* TiIrO4 (space group Pmmm, no. 47): MACE-MPA-0 (machine-learned potential) lowest zone-center optical phonon frequency (negative if imaginary) -206.9 cm-1
* KSnP (space group P63mc, no. 186): DFT (PBEsol) lowest zone-center optical phonon frequency (negative if imaginary) 40.99 cm-1
* Sr2Pd2In (space group C2/c), +0.8% uniaxial strain along [001]: DFT (PBE) atomic volume 26.4 A^3/atom; vs measured: unstrained Sr2Pd2In (C2/c): volume 25.54 Å³/atom (diffraction)
* LaSb2 (space group Cmce, no. 64): DFT (PBEsol) atomic volume 29.5 A^3/atom
* CdZn2O3 (space group P63mc, no. 186), under uniaxial strain of +1.6% in the [0001] direction: r2SCAN meta-GGA lowest zone-center optical phonon frequency (negative if imaginary) 28.93 cm-1
* Ge2ZrSiN4 (space group I-4, no. 82): PET-OMAD-S (machine-learned potential) (remark: without LO-TO splitting) highest optical phonon frequency at Γ 802 cm-1
* RuCo2NiSi4 (space group R-3m), -3.6% uniaxial strain along [11-20], other dimensions held: MACE-MPA-0 (machine-learned potential) ΔE vs. the undeformed cell 16.23 meV/atom, axial stress under uniaxial loading (tensile positive) -13.78 GPa
* AlB3N4 (space group Imm2, no. 44): rVV10 computed minimum direct energy gap 2.966 eV
* NbW2Ta (space group P4mm, no. 99): DFT (PBEsol) directionally averaged resistivity–mean free path product 7.018 10⁻¹⁶ Ω m², in-plane ρλ product 6.704 10⁻¹⁶ Ω m², ρλ product along [001] 7.745 10⁻¹⁶ Ω m², polycrystalline Poisson's ratio ν (Hill average) 0.321, longitudinal sound velocity v_l (polycrystalline) 4.941 km s⁻¹, aggregate shear-wave velocity V_S 2.540 km s⁻¹
* Ti2TaWN4 (space group P3m1), +3% biaxial strain in the (0001) plane, other dimensions held: DFT (PBE) computed band gap 0.00 eV
* SrPt2As2 (space group P4/nmm, no. 129): SevenNet-l3i5 (machine-learned potential) atomic volume 20.5 A^3/atom
* Hf2SSe3 (space group P3m1, no. 156), under uniaxial strain of +2.4% in the [11-20] direction: DFT-LDA (remark: doubtful: the gap is so narrow that the bands may be inverted) orientationally averaged effective hole mass (harmonic average) 0.234 m_0
* ZrMoRu2N2 (space group P4mm, no. 99), at p = 8 GPa: SCAN density of states N(E) averaged over approximately E_F ± 0.2 eV 0.759 states/eV per atom
* SbAlSe2Te, atomically thin sheet, lattice parameters set to SbScSe2Te values: HSE06 hybrid DFT computed minimum direct energy gap 1.164 eV
* TiTaNb2 (space group Pmmm, no. 47), lattice parameters set to TiTaW2 values: DFT (PBEsol) density of states N(E) averaged over approximately E_F ± 0.2 eV 1.487 states/eV per atom, mean Fermi speed 4.414 10⁵ m/s
* Sc2YN3 (space group Immm, no. 71): DFT-LDA (remark: without LO-TO splitting) highest optical phonon frequency at Γ 562 cm-1
* CsMnI3 (space group P63/mmc, no. 194): r2SCAN meta-GGA computed minimum direct energy gap 2.833 eV
* TiO2 (space group Pca21), on the lattice of HfO2: HSE06 hybrid DFT computed band gap 3.32 eV; vs measured: unstrained TiO2 (anatase, I41/amd): band gap 3.15 eV
* MgGeN2 (space group R3m, no. 160): DFT (PBEsol) (remark: without LO-TO splitting) highest optical phonon frequency at Γ 820 cm-1
* RbMgNdHg (space group F-43m, no. 216): PET-OMat-S (machine-learned potential) (remark: not the ground state) longitudinal sound velocity v_l (polycrystalline) 2.475 km s⁻¹, aggregate shear-wave velocity V_S 1.300 km s⁻¹, Debye temperature from elastic constants 134.3 K
* Ta2O5 (space group I4/mmm, no. 139): r2SCAN meta-GGA atomic volume 18.8 A^3/atom; vs measured: Ta2O5 (Pmmm): volume 12.73 Å³/atom (diffraction)
* CoNiAl3 (space group R3m), -1% biaxial strain in the (0001) plane: DFT (PBEsol) computed band gap 0.00 eV
* MoSTe, atomically thin sheet, ε_biax = -1.5% in plane: DFT (PBE) (remark: doubtful) electron affinity χ 3.28 eV
* Mn2VSbTe5, atomically thin sheet, ε_biax = +3% in plane: DFT (PBEsol) nearest-neighbor distance averaged over all atoms 2.836 Å, thickness between the outermost atoms 13.05 Å, shortest Sb–neighbor distance in the first coordination shell 2.949 Å, first-shell Sb bond distance (max.) 3.169 Å
* Pb2BiTaO6 (space group P4/mmm, no. 123): MACE-MPA-0 (machine-learned potential) (remark: without LO-TO splitting) highest optical phonon frequency at Γ 759 cm-1
* Pb2AlTaO6 (space group Fm-3m, no. 225): r2SCAN+rVV10 orientationally averaged effective hole mass (harmonic average) 0.457 m_0, G_VRH 104.2 GPa, E_Hill 265.6 GPa, elastic stiffness c11 308.6 GPa, elastic stiffness c12 141.0 GPa
* InGaAl5As7 (space group Cm, no. 8), under uniaxial strain of -1% in the [010] direction: PET-OMat-S (machine-learned potential) ΔE vs. the undeformed cell 0.778 meV/atom, axial stress under uniaxial loading (tensile positive) -1.007 GPa
* m-HfO2, at p = 6 GPa: DFT (PBEsol) atomic volume 10.9 A^3/atom; vs measured: HfO2 (P21/c) at ambient pressure: volume 11.53 Å³/atom (diffraction)
* Ge3Si (space group P-4m2, no. 115), biaxially strained by -3% in the (100) plane, cell otherwise fixed: DFT (PBEsol) (remark: without LO-TO splitting) highest optical phonon frequency at Γ 423 cm-1
* Zr2AlC MAX phase: DFT (PBE) ρ_calc 5.277 g cm⁻³, nearest-neighbor distance averaged over all atoms 2.487 Å, lattice parameter a 3.319 Å, lattice constant c 14.61 Å, average of the 3 shortest interatomic distances from the Zr site 2.295 Å; vs measured: density 5.3 g/cm³ (theoretical density from lattice parameters), a = 3.323, c = 14.57 Å (powder XRD)
* zinc-blende InP (space group F-43m, no. 216): LAK formation energy from the elements -0.47 eV/atom; vs measured: formation enthalpy -88.7 kJ/mol, or -0.46 eV/atom (298 K)
* Sr3MgSi8 (space group R32): SevenNet-0 (machine-learned potential) (remark: doubtful: it relaxed to a cell whose proportions differ from the given one's by over 8%) elastic stiffness c44 6.53 GPa, polycrystalline Poisson's ratio ν (Hill average) 0.448, longitudinal sound velocity v_l (polycrystalline) 4.551 km s⁻¹, aggregate shear-wave velocity V_S 1.400 km s⁻¹, Debye temperature from elastic constants 168.2 K